Simulation summary

crystal & symmetry & lab value & theory & average volume per atom [Å³/atom] \\
\hline
CoIS & C2/m & - & r²SCAN+rVV10 & 21.8 \\
Ga6PNAs3Sb & Pm & - & DFT-r2SCAN & 21.0 \\
AgSbF6 & Fm-3m & AgSbF6 (Ia-3): volume 14.93 Å³/atom (diffraction) & DFT-PBEsol & 19.8 \\
Ag$_{5}$BiPd$_{6}$ & Cmmm & - & PET-OMat-S (machine-learned potential) & 17.1 \\
Co$_{3}$FeMnNiPd$_{2}$ & C2/m & - & DFT-PBEsol & 11.9 \\
Sb$_{2}$SeTeTi$_{2}$ & Imm2 & - & DFT-PBEsol & 21.4 \\
Ta3Ir2PdGaAlIn & Pm & - & DFT-r2SCAN & 16.2 \\
Fr$_{2}$S$_{2}$Te & Cmc2$_{1}$ & - & DFT-r2SCAN & 39.2 \\
TaZn$_{4}$Zr$_{5}$ & P4/mmm & - & DFT-r2SCAN & 18.9 \\
FePt$_{4}$ & R$\bar{3}$m & - & DFT-PBEsol & 14.5 \\
Co$_{4}$Rh$_{3}$ & Imm2 & - & DFT-PBEsol & 11.9 \\
Ti4C2GeSn & P-6m2 & - & DFT-PBEsol & 13.8 \\
Ag$_{4}$Al$_{7}$ & C2/m & - & EAM (force field) & 16.7 \\
Al$_{2}$GaIr$_{6}$Zn$_{3}$ & Cmmm & - & SevenNet-0 (machine-learned potential) & 14.1 \\
YScIn2N4 & I-4m2 & - & PET-OMAD-S (machine-learned potential) & 12.7 \\
ClO$_{2}$SbSn & Cmcm & - & DFT-PBEsol & 17.5 \\
BaCuPdSb$_{2}$ & P4/nmm & - & r²SCAN+SOC & 24.2 \\
CoGe$_{6}$Ir$_{3}$Rh$_{2}$Sr$_{3}$ & F222 & - & DFT-r2SCAN & 18.8 \\
La$_{3}$N$_{6}$V$_{2}$ & I4/mmm & volume 14.01 Å³/atom (diffraction) & DFT-r2SCAN & 13.8 \\
BeTe$_{5}$Zn$_{4}$ & I$\bar{4}$ & - & DFT-PBEsol & 26.6 \\
Ruddlesden–Popper Sr3Ti2O7 & I4/mmm & volume 12.92 Å³/atom (diffraction) & DFT-PBEsol & 12.8 \\
AlInTe$_{3}$ & R3m & - & rVV10 & 30.1 \\
ZnInAsTe & R3m & - & PET-OMat-S (machine-learned potential) & 29.7 \\
AsLaTe & Pnma & volume 28.05 Å³/atom (153 K, diffraction) & DFT-PBEsol & 27.5 \\
BiGeTe$_{2}$Y$_{4}$ & P2/m & - & r²SCAN+SOC & 29.1 \\
Ba$_{4}$H$_{4}$SeTe & Cmmm & - & PBE0 & 25.6 \\
AgAuPdSn & P3m1 & - & DFT-r2SCAN & 18.7 \\
AlO$_{6}$Sb$_{2}$Sc & R3m & - & DFT-PBEsol & 12.8 \\
BrClI$_{10}$Mn$_{4}$ & Imm2 & - & rev-vdW-DF2 & 32.4 \\
CaGe$_{3}$V & P6$_{3}$/mmc & - & SevenNet-0 (machine-learned potential) & 19.4 \\
InLa$_{6}$Pb$_{2}$ & P$\bar{6}$2m & - & DFT-HSE06 & 34.5 \\
Ba$_{3}$Ni$_{2}$O$_{6}$ & I4/mmm & - & DFT-r2SCAN & 14.9 \\